First-principles data

[Boltzmann equation in PET-MAD, on a structure that the potential relaxed and DFT didn't] Cd₂SbAsP₂ (P4₁, #76), temperature: 300: mean lattice thermal conductivity at 300 K by the Boltzmann equation in a learned potential = 2.72 W/(m K), lattice thermal conductivity in its best direction at 300 K by the Boltzmann equation in a learned potential = 2.77 W/(m K), lattice thermal conductivity in its worst direction at 300 K by the Boltzmann equation in a learned potential = 2.61 W/(m K), ratio of the best direction's lattice thermal conductivity to the worst's at 300 K by the Boltzmann equation in a learned potential = 1.06, mean lattice thermal conductivity with one isotope of each element at 300 K by the Boltzmann equation in a learned potential = 2.74 W/(m K), mean width of the phonons, as a share of their frequency, at 300 K by the Boltzmann equation in a learned potential = 1.60 %
[r2SCAN with the gap of HSE06, with independent particles] Mg8TiSn7N16 (P1): film's extinction coefficient k at 193 nm = 1.19, film's refractive index n at 193 nm = 2.46
[HSE06] AlSi3C3N (P3m1): theoretical least direct gap = 4.89 eV
[r2SCAN] Sc₃Os₃Ge₂B (P6̄2m, #189): shear modulus = 119 GPa, Young's modulus = 294 GPa
[r2SCAN+rVV10] Li2In4AlAs3Se4 (C2), (170) surface: surface energy = 0.62 J/m²
[r2SCAN] InGa₃N₄ (I4̄2m, #121), temperature: 300: lattice thermal conductivity in its best direction at 300 K by the Boltzmann equation in r2SCAN = 85.30 W/(m K), mean lattice thermal conductivity with one isotope of each element at 300 K by the Boltzmann equation in r2SCAN = 94.18 W/(m K), share of the heat-carrying phonons' scattering that is by four-phonon collisions at 300 K by the Boltzmann equation in r2SCAN = 4.5 %, free path beyond which half of the heat is carried at 300 K by the Boltzmann equation in r2SCAN = 250.0 nm, lattice thermal conductivity along a at 300 K by the Boltzmann equation in r2SCAN = 85.30 W/(m K), lattice thermal conductivity along b at 300 K by the Boltzmann equation in r2SCAN = 85.30 W/(m K) [expt.: In0.25Ga0.75N (alloy, P63mc): thermal conductivity = 2.8 W/(m K) (film, 608 nm, 295 K, time-domain thermoreflectance)]
[HSE06] Hg₃CrO₆ (P3₁21, #152): theoretical least direct gap = 2.32 eV, theoretical band gap with spin-orbit coupling = 2.25 eV
[Boltzmann equation in PET-MAD, on a structure that the potential relaxed and DFT didn't] Cs₂CuVO₄ (C2/m, #12), temperature: 300: mean width of the phonons, as a share of their frequency, at 300 K by the Boltzmann equation in a learned potential = 9.00 %